Computed values

DFT-r2SCAN gives the (100) surface of Si<sub>2</sub>Sn [I-4m2] (4.1 Å film, hydrogen-capped) a surface energy referenced to the bulk and molecular H<sub>2</sub> of 0.216 J m-2.
r2SCAN+rVV10 gives Pd<sub>3</sub>PtS<sub>4</sub> [Fmmm] an E<sub>f</sub> of -0.52 eV atom⁻¹.
DFT-PBEsol gives the (11-20) surface of ordered Sc<sub>0.5</sub>Ga<sub>0.5</sub>N [P3m1] (10.1 Å film) an electron affinity (EA) of 2.44 eV.
DFT-PBEsol predicts that AlF<sub>5</sub>K<sub>2</sub> [P4/mmm] has an elastic modulus C<sub>44</sub> of 12.04 GPa, a Poisson's ratio from the Hill-averaged bulk and shear moduli of 0.272, a polycrystalline P-wave velocity of 4.428 km/s, a polycrystalline transverse sound velocity of 2.480 km/s and a Debye temperature derived from elastic moduli of 325.2 K.
optB88-vdW gives the (110) surface of β-CSi (6.2 Å film, hydrogen-capped) a surface energy referenced to the bulk and molecular H<sub>2</sub> of 0.014 J m-2.
HSE06@PBE gives the (110) surface of OZn [F-43m] (11.3 Å film) a calculated minimum direct band gap of 2.717 eV. Experiment gives bulk OZn (zinc blende, F-43m) a band gap of 3.27 eV.
DFT-PBE gives the Cd<sub>Au</sub> defect in AgAu [R-3m] (25% Cd) (remark: doubtful) a volume change per atom of 1.736 %.
DFT (LDA) predicts that the (010) surface of InS<sub>3</sub>Sc [Cm] (3.8 Å film) has a calculated minimum direct band gap of 2.024 eV.
MACE-MPA-0 (machine-learned potential) predicts that MgO<sub>3</sub>Si [C2/m] has a G<sub>VRH</sub> of 57.36 GPa and an E<sub>VRH</sub> of 154.7 GPa. Experimentally, MgO3Si (enstatite, orthorhombic pyroxene) has a shear modulus of 75.7 GPa (298 K, isotropic average). Experimentally, MgO3Si (phase not stated) has a Young's modulus of 90 GPa (ceramic).
rev-vdW-DF2 predicts that the Sb<sub>Se</sub> defect in ordered W<sub>0.5</sub>Mo<sub>0.5</sub>SeTe [P-6m2] (1 in 8) has a substitution energy of 1.58 eV.
GW (G₀W₀@PBE) predicts that ordered In<sub>0.5</sub>Ga<sub>0.5</sub>N [P3m1] has a calculated energy band gap of 0.77 eV. Measurements on In0.5Ga0.5N (alloy, wurtzite, P63mc) find a band gap of 1.75 eV (film, 295 K, optical absorption).
DFT-PBEsol predicts that the Ge<sub>B</sub> defect in AlBSb<sub>2</sub> [R3m] (1 in 7) has a substitution energy of -0.93 eV.